{"compound": "HfZr2N3", "space_group": "P-3m1", "method": "r2SCAN meta-GGA", "mean atomic volume [A^3/atom]": 11.9}
{"compound": "wurtzite GaN", "space_group": "P63mc", "system": "+1.5% biaxial strain in the (0001) plane", "measured": "unstrained GaN (P63mc): volume 11.52 Å³/atom (diffraction)", "method": "r2SCAN meta-GGA", "mean atomic volume [A^3/atom]": 11.7}
{"compound": "LuSc2N3", "space_group": "Immm", "system": "+1.6% uniaxial strain along [001]", "method": "r2SCAN meta-GGA", "mean atomic volume [A^3/atom]": 12.2}
{"compound": "rock salt cesium chloride", "measured": "volume 43.24 Å³/atom (diffraction)", "method": "GGA-PBE", "mean atomic volume [A^3/atom]": 44.6}
{"compound": "Pu2C3-type lanthanum sesquicarbide", "system": "(001)-plane biaxial strain: -0.8%", "measured": "unstrained La2C3 (I-43d): volume 17.14 Å³/atom (diffraction)", "method": "PET-MAD-S 1.6 (machine-learned potential)", "mean atomic volume [A^3/atom]": 16.8}
{"compound": "GaAuS₂", "space_group": "C2/m, No. 12", "method": "MACE-MPA-0 (machine-learned potential)", "mean atomic volume [A^3/atom]": 19.1}
{"compound": "B20 osmium monosilicide", "measured": "volume 13.22 Å³/atom (diffraction)", "method": "GGA-PBE", "mean atomic volume [A^3/atom]": 13.7}
{"compound": "WC-type tantalum arsenide", "method": "GGA-PBE", "mean atomic volume [A^3/atom]": 17.6}
{"compound": "Ti₄LaCa₂NaO₁₂", "space_group": "P-42m, No. 111", "method": "SevenNet-0 (machine-learned potential)", "mean atomic volume [A^3/atom]": 11.7}
{"compound": "Gd3In2Cu5Se8", "space_group": "Cm", "method": "PBE+U", "mean atomic volume [A^3/atom]": 23.2}
{"compound": "Hf₂PbBaO₆", "space_group": "Amm2, No. 38", "method": "GGA-PBEsol", "mean atomic volume [A^3/atom]": 14.2}
{"compound": "InAlScYN₄", "space_group": "Cm, No. 8", "method": "GGA-PBE", "mean atomic volume [A^3/atom]": 12.3}